Computed values

With r²SCAN, we obtain for Ga3Al4P6Bi (space group R3m, No. 160) an atomic volume of 21.8 Å³ per atom. Calculations on K3Lu3SeS5 (space group P31m, No. 157) with HSE yield an atomic volume of 25.8 Å³ per atom. Calculations on BaNaN (space group I4mm, No. 107) with GGA-PBEsol yield an atomic volume of 20.0 Å³ per atom. With r²SCAN+D3(BJ), we obtain for SiH3Br (space group Cmc21, No. 36) (under 4 GPa pressure) an atomic volume of 13.5 Å³ per atom. Calculations on Nb2Pt3 (space group I4/mmm, No. 139) with AM05 yield an atomic volume of 16.2 Å³ per atom. Calculations on Cd2Zn3Se4Te (space group R3m) with GGA-PBEsol yield an atomic volume of 25.6 Å³ per atom. Calculations on ZrTe3 (space group P21/m) with optPBE-vdW yield an atomic volume of 30.7 Å³ per atom. Measurements on it find a volume of 28.95 Å³/atom (293 K, diffraction). Calculations on B3 AlSb (-1.2% biaxial strain parallel to (001)) with GGA-PBEsol yield an atomic volume of 29.0 Å³ per atom. Measurements on unstrained AlSb (F-43m) find a volume of 28.86 Å³/atom (diffraction). Calculations on ordered Ga2.5Al0.5N2As (space group P3m1, No. 156) with GGA-PBEsol yield an atomic volume of 14.5 Å³ per atom. Calculations on Cs2WO2S2 (space group C2/c, No. 15) (-1.5% biaxial strain parallel to (001)) with r²SCAN yield an atomic volume of 28.7 Å³ per atom. With r²SCAN, we obtain for TiZn2Si (space group P4/mmm) an atomic volume of 14.0 Å³ per atom. With PET-OMat-S (machine-learned potential), we obtain for Mg4Zn3O7 (space group I4/mmm) (-1.5% biaxial strain in the (001) plane) an atomic volume of 9.8 Å³ per atom. With revTPSS, we obtain for orthorhombic MoB an atomic volume of 10.3 Å³ per atom. Measurements on MoB (I41/amd) find a volume of 10.23 Å³/atom (diffraction). Calculations on Ti3MoNi2 (space group P4/mmm, No. 123) with SG4 yield an atomic volume of 13.9 Å³ per atom. With r²SCAN, we obtain for Pt5Ag (space group P4/mmm, No. 123) an atomic volume of 15.6 Å³ per atom. With r²SCAN, we obtain for LiI (space group P63/mmc) an atomic volume of 32.2 Å³ per atom. In the lab, LiI (Fm-3m) shows a volume of 27.00 Å³/atom (diffraction).